DFT results

Ca₂Cu₄GeAs₃ (space group #115) | PBEsol | volume 17 Å³ per atom
ScAlSe₃ (space group #36) | PET-MAD-S 1.6+D3(BJ) (machine-learned potential) | volume 24 Å³ per atom
tetragonal CsAgCl₂ | LDA | volume 28 Å³ per atom [observed: CsAgCl2 (Cmcm): volume 29.84 Å³/atom (diffraction)]
InGa₂Te₃ (space group #8) | PET-OMat-S+D3(BJ) (machine-learned potential) | volume 31 Å³ per atom
CoNi₃Cu₃ (space group #44) | PBEsol | volume 11 Å³ per atom
Hf₂Zr₂VSe₁₀ (space group #12) | r2SCAN+D3(BJ) | volume 24 Å³ per atom
Cu₃Ru₃Ir₂ (space group #164) | r2SCAN | volume 13 Å³ per atom
AcCdAsO (space group #129) | SevenNet-0 (machine-learned potential) | volume 22 Å³ per atom
Cd₂STe (space group #31) | HSE06 | volume 30 Å³ per atom
InGa₅TeSe₃S₂ (space group #8) | r2SCAN+D3(BJ) | volume 26 Å³ per atom
Sr₆AsP₃ (space group #8) | PBEsol | volume 30 Å³ per atom
Ta₂WMn (space group #51) | BEEF-vdW | volume 16 Å³ per atom